First-principles data

Task: estimate the BLYP result for L10 TiRh.
Answer: average volume per atom 16 Å³ per atom
In the lab, it shows a volume of 14.95 Å³/atom (diffraction).

Task: estimate the revPBE result for thiospinel zinc thiochromite.
Answer: theoretical lowest direct bandgap 1.12 eV

Task: estimate the r²SCANh result for cubic boron arsenide [F4̄3m, No. 216].
Answer: average volume per atom 14 Å³ per atom
In the lab, it shows a volume of 13.63 Å³/atom (diffraction).

Q: What does HSEsol give for LaVI₅O₁₆ [P2₁/c, No. 14]?
A: The theoretical VBM–CBM gap is 3.4 eV.

Q: What does r²SCANh give for cadmium metasilicate [P2₁/c, No. 14]?
A: The ΔEf is -2.4 eV/atom.
When CdSiO3 (P21/c) is measured, the formation enthalpy is -1189 kJ/mol (monoclinic, 298 K).

Task: estimate the vdW-DF-cx result for HgSO4 [Pmn21].
Answer: ΔEf -1.1 eV/atom
In the lab, it shows a formation enthalpy of -707.5 kJ/mol (298 K).

Q: What does evGW0 give for corundum-type Mg₄Ta₂O₉ [P3̄c1, No. 165] (structure from r2SCAN relaxation)?
A: The theoretical lowest direct bandgap is 7.30 eV.

Task: estimate the rVV10 result for LuFe₂O₄ [R3̄m, No. 166].
Answer: local spin moment on Fe 3.33 μB

Q: What does HSE06+D3 give for Ba₃P₃O₁₀Cl [Pca2₁, No. 29]?
A: The average volume per atom is 16 Å³ per atom.
Experiment gives Ba3P3O10Cl (Pca21) a volume of 16.64 Å³/atom (293 K, diffraction).

Task: estimate the revPBE result for Na₂Ti₂As₂O [I4/mmm, No. 139] (remark: in its own antiferromagnetic order).
Answer: net magnetization 0.0 Bohr magnetons per atom

Q: What does LDA, under hydrostatic pressure give for terbium orthophosphate [I4₁/amd, No. 141]?
A: The compression modulus is 165 GPa.

Q: What does r²SCAN with independent particles and HSE06's gap, where absorption reaches 1 per μm give for ferroelectric LN (structure from r2SCAN relaxation) (remark: by direct transitions alone, 0.07 eV above the indirect gap)?
A: The theoretical optical bandgap is 5.10 eV.
Experiment gives it a band gap of 4.19 eV (ultraviolet reflectivity).

Q: What does BEEF-vdW give for cesium tetrachlorocuprate(II) [Pnma, No. 62]?
A: The vL is 2.32 km s⁻¹, the S-wave velocity VS is 1.13 km s⁻¹ and the Debye temp. is 113 K.

Task: estimate the optB88-vdW result for Heusler Ru₂MnGa [Fm3̄m, No. 225] (remark: in its own antiferromagnetic order).
Answer: net magnetization 0.0 Bohr magnetons per atom

Task: estimate the r2SCAN meta-GGA result for zircon-type neodymium vanadate (remark: the highest polar mode's).
Answer: ωTO(Γ) 812 1/cm

Task: estimate the BEEF-vdW result for C15 NbCo2 [Fd-3m].
Answer: net magnetization 0.2 Bohr magnetons per atom